[DFT-PBEsol] alpha-SrSiO3, -0.8% biaxial strain in the (100) plane: lowest optical phonon at the zone centre (negative if imaginary) = 86.96 cm⁻¹
[SevenNet-l3i5 (machine-learned potential)] Cu2CdSiSeTe3 [Cm]: lowest optical phonon at the zone centre (negative if imaginary) = 44.49 cm⁻¹
[DFT-HSE06] HfZrO4 [Pmn2_1]: calculated band gap = 4.67 eV
[DFT-r2SCAN] Mg2LaYPd2Si4 [C222]: density = 5.366 g/cm³, mean distance to the nearest neighbour = 2.598 Å, lattice constant a = 5.847 Å, lattice constant b = 10.87 Å, lattice constant c = 5.858 Å, mean distance from La to its 16 nearest neighbours = 3.287 Å
[DFT-HSE06] Zn2HgS3 [I2_12_12_1]: calculated band gap = 1.18 eV
[DFT-PBEsol] Sn6Si3Ge [R3m], -0.5% uniaxial strain along [11-20]: calculated band gap = 0.00 eV
[DFT-PBEsol] Pb4HgZnTe6 [P3m1]: electron effective mass = 0.35 electron masses
[rigid-ion Morse (force field)] Mg3Zn3GeO8 [C2/m]: bulk modulus = 154 GPa
[MACE-MPA-0 (machine-learned potential)] Mn3Pb [P6_3/mmc] (remark: without LO-TO splitting): highest zone-center phonon = 159 cm⁻¹
[DFT (LDA)] Ag3AsS4 [I-42m]: calculated smallest direct gap = 0.279 eV
[HSEsol] orthorhombic NiGe [Pnma], +1% uniaxial strain along [001]: volume = 12.8 Å³ per atom; vs experiment: unstrained NiGe (Pnma): volume = 13.40 Å³/atom (diffraction)
[vdW-DF-cx] YZrO2 [P4/mmm]: density of states within about 0.2 eV of the Fermi level = 0.430 states/eV per atom, mean Fermi velocity = 6.576 10⁵ m/s
[DFT-r2SCAN] K4Na2PAs [P-6m2], on the lattice of K4Na2PSb: calculated band gap = 0.55 eV
[DFT-r2SCAN] Sc3Y2N5 [Immm]: formation energy = -2.09 eV per atom
[DFT-HSE06] Cu2ZnSnS2Te2 [Fmm2]: calculated smallest direct gap = 0.543 eV
[SevenNet-0 (machine-learned potential)] CuBiZrS4 [Imma], at 1 GPa: lowest optical phonon at the zone centre (negative if imaginary) = 32.46 cm⁻¹
[DFT-HSE06] AsInO3 [Pna21]: calculated band gap = 3.53 eV
[DFT-r2SCAN] Sr2AuSi [Amm2]: formation energy = -0.62 eV per atom
[OFR2] Cu2MnSiSe4 [Fmm2] (remark: doubtful: it includes the strain energy of another functional's geometry): formation energy = -0.38 eV per atom
[DFT-PBEsol] LiHg2TlSe2S2 [C2]: shear modulus (Hill average) = 13.37 GPa, Young's modulus (Hill average) = 36.18 GPa, highest zone-centre vibration of the computed cell = 382.5 cm⁻¹, energy of mixing from LiHg2TlS4 and LiHg2TlSe4 in the I-42m structure = 1.115 meV/atom, Poisson's ratio (Hill average) = 0.353, longitudinal speed of sound in a polycrystal = 2.968 km/s
[r2SCAN+rVV10] Fe3CoNi2Zn2N2 [Fmmm] (remark: doubtful: the cell and its end members may not have kept one structure): energy of mixing from Fe2NiZnN and Co2NiZnN in the P4/mmm structure = -3.838 meV/atom
[DFT-PBEsol] CaAl4 [I4/mmm]: density of states within about 0.2 eV of the Fermi level = 0.322 states/eV per atom, Drude plasma energy (mean over directions) = 4.735 eV, Drude plasma energy (in the basal plane) = 5.290 eV, Drude plasma energy (along c) = 3.359 eV, resistivity times mean free path, ρλ (mean over directions) = 16.96 10⁻¹⁶ Ω m², resistivity times mean free path, ρλ (in the basal plane) = 14.21 10⁻¹⁶ Ω m²
[HSE03+SOC] LaLu2Zn [P4mm]: calculated band gap = 0.00 eV
[MACE-MPA-0 (machine-learned potential)] MgBi2ZrO6 [R-3]: formation energy = -2.25 eV per atom